formula  symmetry  system  experiment  theory  result
TlBi(PO4)2  Pm  -  -  r2SCAN+rVV10  magnetic moment 0.00 μB/atom
fcc Ag(111)  -  -  work function 4.56 eV ((111) face)  r2SCAN  work function 4.41 eV
Ca2GaNO  P4/nmm  -  -  r2SCAN  volume per atom 15.0 A^3/atom
AcGaSi  Pmma  -  -  r2SCAN  formation energy -0.71 eV atom⁻¹
10 µm thick 4H-C layer doped at 1 × 10¹⁶ cm⁻³  -  -  -  PBEsol  energy above the parent binary compounds 9.4 meV per atom
Cs4LiSiO4  I-4  (100) surface  -  PBE  surface energy γ 0.04 J m⁻²
PbFCl-type EuOCl  P4/nmm  -  formation enthalpy -903.4 kJ/mol (solution calorimetry in 1.000 N HCl)  r2SCAN  formation energy -2.89 eV atom⁻¹
Cr2N(21-31)  P-31m  -  -  r2SCAN  surface energy γ 1.93 J m⁻²
AcBrS  R-3m  ISPIN = 1  -  r2SCAN+rVV10  calculated Eg^dir 3.68 eV
Cd2Hg2Np  R-3m  -  -  r2SCAN  formation energy -0.18 eV atom⁻¹
Ca2N2Zn  I4/mmm  -  -  r2SCAN  magnetic moment 0.00 μB/atom
GaAs grown at 1000 °C (anion share 0.48) with Zn at a doping level of 10^19.12 cm⁻³  -  -  -  Ours   (r2SCAN)  base-10 logarithm of the hole concentration per cm³ 19.12; log₁₀ of the concentration of compensating charges in cm⁻³ 13.71; log₁₀ of the solute saturation concentration in cm⁻³ 20.75; dopant chemical potential relative to saturation -0.936 eV